Simulation summary

CdHgO2 (P4/mmm), m/n superlattice, m = 1, n = 1 by DFT (LDA) (remark: doubtful: the average over energy may be far from the value at the Fermi level itself, and can even change the other way) => density of states within about 0.4 eV of the Fermi level 0.130 states/eV per atom
Cu4O2SeS (P2), m/n superlattice, m = 1, n = 1 by RPBE => density of states within about 0.4 eV of the Fermi level 0.423 states/eV per atom
BaSrCa2N2Cl2 (R3m), m/n superlattice, m = 1, n = 1 by r2SCAN+rVV10 => volume 21.6 Å³ per atom
Pb4C2SnGe (P3m1), m/n superlattice, m = 2, n = 2 by SevenNet-0 (machine-learned potential) => volume 25.9 Å³ per atom
SnSSe, two-dimensional crystal, bilayer, one layer rotated by 180°, Se directly above Sn by r2SCAN+D3(BJ) (remark: doubtful) => electron affinity 5.67 eV
ZrNBr, two-dimensional crystal by DFT-HSE06 => calculated band gap 2.64 eV
CuAuAgIn (P4/mmm), m/n superlattice, m = 1, n = 1 by DFT-r2SCAN (remark: doubtful: it includes the strain energy of another functional's geometry) => formation energy -0.04 eV per atom
KLaHfTiO6 (Pm), 1 + 1 superlattice by optB88-vdW => formation energy -3.64 eV per atom
VTe2, sheet, two layers, parallel, Te over a hollow by DFT-PBE => calculated band gap 0.00 eV
Ni4SbPAs2 (Pmm2), 2 + 2 superlattice by DFT-PBEsol => formation energy -0.33 eV per atom
Si3Sn (P3m1) by rSCAN (remark: doubtful: the gap is so narrow that the bands may be crossed or inverted) => calculated band gap 0.14 eV
Ga3AlAs4 (Amm2) by DFT-PBEsol => volume 22.7 Å³ per atom
PtSe2, two-dimensional crystal, parallel bilayer, Se-on-Pt stacking by DFT-HSE06 => ionization potential 5.65 eV
FeMnB2 (Pmn21) by DFT-PBE => net magnetic moment 0.80 μB per atom [expt.: FeMnB2 (alloy, Pnma): saturation moment per atom 0.6816 μB (magnetometry)]
ZrSnSe2S2 (P2/m), m/n superlattice, m = 4, n = 4 by PBE+D3(BJ) => formation energy -0.91 eV per atom
WSSe, two-dimensional crystal, parallel bilayer, Se-on-W stacking by PBE+D3(BJ) (remark: doubtful) => ionization potential 5.69 eV
Sr2CuO2Te (P4/mmm) by WC => calculated band gap 0.00 eV
cubic perovskite CsCdBr3 (Pm-3m) by PBEsol+D3(BJ) (remark: doubtful: it includes the strain energy of another functional's geometry) => formation energy -1.49 eV per atom [expt.: CsCdBr3 (P63/mmc): formation enthalpy -743 kJ/mol (powder, 298.1 K, solution calorimetry)]
HfZrS4 (P-3m1), m/n superlattice, m = 1, n = 1 by PBE+D3(BJ) => calculated band gap 0.72 eV
GaPO4 (C2221) by DFT-r2SCAN => mean electron effective mass 0.51 electron masses
InSbSeTe2, sheet, two layers, turned 180°, Te over Se by MACE-MPA-0+D3(BJ) (machine-learned potential) => binding energy of the two layers 0.430 J/m²
MgSnO3 (R3m) by DFT-PBEsol => volume 11.8 Å³ per atom
InS, two-dimensional crystal, bilayer, parallel stacking, S over S by PBE+D3(BJ) => lattice constant a 3.864 Å, mean distance to the nearest neighbour 2.532 Å, height between the outermost atoms 13.99 Å, spacing of the two layers' centres 8.801 Å
HfSe2, two-dimensional crystal, bilayer, parallel stacking, Se over Se by revTPSS => electron affinity 5.12 eV
WTe2, two-dimensional crystal by r2SCAN+rVV10 => formation energy 0.00 eV per atom
orthorhombic SiS2 (Ibam) by DFT (LDA) => hole mass (harmonic mean over directions) 1.307 m_e
Co2PdPtNi2 (P3m1), 1 + 1 superlattice by SCAN => density of states within about 0.4 eV of the Fermi level 0.938 states/eV per atom, spin polarisation near the Fermi level -68.57 %, largest spin moment on one atom 2.033 μB
La2AlGaO6 (P4/mmm), m/n superlattice, m = 1, n = 1 by HSE06+D3(BJ) => calculated band gap 4.82 eV
CsRbBr2 (P4/mmm), m/n superlattice, m = 2, n = 2 by PET-MAD-S 1.6+D3(BJ) (machine-learned potential) => volume 36.8 Å³ per atom
Cd2ZnS2Te (Imm2) by Stillinger-Weber (force field) => volume 25.9 Å³ per atom
MoTe2, sheet, two layers, parallel, Te over Te by DFT (LDA) => electron affinity 3.96 eV
Ag2Li4BiSb (P4/mmm), m/n superlattice, m = 1, n = 1 by AM05 (remark: doubtful: the cells may differ in a second way, such as a distortion that only some of them made, so their differences needn't come from the stated change) => density of states within about 0.4 eV of the Fermi level 0.171 states/eV per atom